N substituting for O (N_O) (site 2 of 3) in theta-Al2O3 (1/18 substitution) was studied in DFT-PBEsol (remark: doubtful), where its largest spin moment on one atom equals 0.528 μB.
Within B3LYP, spinel CdCr2Se4 (Fd-3m) is found to have a largest spin moment on one atom of 3.067 μB.
W substituting for In (W_In) in InAlO3 (R3c, #161) (1/8 substitution) was studied in DFT-PBEsol (remark: doubtful), where its largest spin moment on one atom equals 1.258 μB.
Within optB86b-vdW, Ge substituting for B in a sheet of BP (1 in 16) is found to have a largest spin moment on one atom of 0.097 μB.
CrAl3O6 (R3) was studied in PBE+U, where its largest spin moment on one atom equals 2.844 μB.
Within DFT-r2SCAN, a sheet of TbLaTe6 (Amm2) (1 layer) (remark: not the ground state) is found to have a largest spin moment on one atom of 5.964 μB.
Within r²SCAN+D3(BJ), As substituting for S (As_S) in wurtzite CdS (1/24 substitution) is found to have a largest spin moment on one atom of 0.230 μB.
Within DFT-PBE, TiAlGa2O6 (R3) is found to have a largest spin moment on one atom of 0.756 μB.
Within rSCAN, Ga substituting for Si (Ga_Si) (site 1 of 2) in SnGe3Si2N8 (Pm, #6) (1/4 substitution) is found to have a largest spin moment on one atom of 0.242 μB.
A neutral Al vacancy (site 2 of 3) in GaAl3O6 (R3) (40-atom cell) was studied in DFT-PBE, where its largest spin moment on one atom equals 0.353 μB.
Within DFT-PBE, CuCrS2 (R3m) is found to have a largest spin moment on one atom of 3.175 μB. When it is measured, the ordered moment is 2.37 μB (for Cr, by neutron diffraction).
Within DFT-PBE, a sheet of MnP2GeSe6 (C2) (1 layer) is found to have a largest spin moment on one atom of 4.099 μB.
the (001) EuTe surface (Fm-3m, #225) (film thickness 9.6 Å) was studied in DFT-PBEsol, where its largest spin moment on one atom equals 6.631 μB.
In4Ga12Te4SbSe11 (P3m1) was studied in PBEsol+D3 (remark: doubtful), where its largest spin moment on one atom equals 0.035 μB.
Within DFT-PBE, VS2O8 (R3, #146) is found to have a largest spin moment on one atom of 1.034 μB.
Within HSEsol, CoZnCa2Si4O12 (C2, #5) is found to have a largest spin moment on one atom of 2.722 μB.